DFT results

AlGa5P6 (Cm), +2% biaxial strain in the (100) plane
functional: PET-OMAD-S (machine-learned potential)
strain energy Es: 8.618 meV per atom
average in-plane normal stress (+ tensile, − compressive): 3.333 GPa

ordered Cd₀.₅Zn₀.₅Te (P3m1, No. 156)
functional: DFT-PBEsol
elastic tensor component C33: 87.54 GPa
elastic tensor component C44: 15.01 GPa
Poisson's ratio from the Hill-averaged bulk and shear moduli: 0.325
speed of sound (longitudinal, polycrystalline): 3.437 km s⁻¹
transverse acoustic velocity vT in polycrystalline form: 1.749 km s⁻¹
θD from the mean sound velocity: 186.2 K

double perovskite Ba2NiMoO6 (Fm-3m), at 4 GPa
functional: DFT (LDA)
largest on-site spin moment: 1.500 Bohr magnetons
expt.: Ba2NiMoO6 (Fm-3m): ordered moment = 2.04 μB (for Ni, by neutron diffraction, on a powder)

rubidium gold oxide RbAuO₂ (Cmcm, No. 63)
functional: DFT-PBEsol
maximum distance from Rb to its first-shell neighbors: 2.986 Å

ordered Hf₀.₅Ti₀.₅C (R-3m, No. 166)
functional: DFT-PBE
atomic volume: 11.4 A^3/atom

ordered Na₀.₅Li₀.₅Te (P6₃/mmc, No. 194), (0001) in-plane biaxial strain of +0.75%
functional: MACE-MPA-0 (machine-learned potential)
strain energy Es: 0.575 meV per atom
average in-plane normal stress (+ tensile, − compressive): 0.424 GPa

InAgPCl (P-6m2, No. 187)
functional: DFT-PBE
average DOS within approximately ±0.2 eV of the Fermi level: 0.514 states/eV per atom
⟨vF⟩: 5.295 10⁵ m/s

niobium phosphide NbP (I4₁md, No. 109), (001) in-plane biaxial strain of -3%
functional: DFT-PBEsol
strain perpendicular to the (001) plane: 3.276 %

TiPbO₂Se (Pmm2, No. 25)
functional: SevenNet-0 (machine-learned potential)
remark: without LO-TO splitting
highest Γ-point phonon frequency: 813 cm⁻¹

Ge₂Ga₂Te₅ (P-3m1, No. 164), (0001) in-plane biaxial strain of +1.6%
functional: DFT-PBEsol
remark: doubtful
average DOS within approximately ±0.2 eV of the Fermi level: 0.385 states/eV per atom

Al₃Ga₅P₃As₅ (P3m1, No. 156)
functional: PET-OMAD-S (machine-learned potential)
atomic volume: 21.8 A^3/atom

indium gallium nitride In₅GaN₆ (P3m1, No. 156), -1% uniaxial deformation along [11-20]
functional: PET-OMat-S (machine-learned potential)
strain energy Es: 0.740 meV per atom
uniaxial stress (tension positive): -1.591 GPa

intermetallic Cr₃Fe₃Sn₂ (P-6m2, No. 187)
functional: DFT-PBE
net spin moment: 0.90 Bohr magnetons per atom

tin antimonide SnSb (P6/mmm, No. 191)
functional: DFT-PBEsol
ΔHf: 0.05 eV atom⁻¹

intermetallic NbNi₂Zn (P4/mmm, No. 123)
functional: PW91
average DOS within approximately ±0.2 eV of the Fermi level: 0.560 states/eV per atom
⟨vF⟩: 4.196 10⁵ m/s

WTi3Si2Ge2 (Pm)
functional: PET-OMat-S (machine-learned potential)
bulk elastic modulus: 145 GPa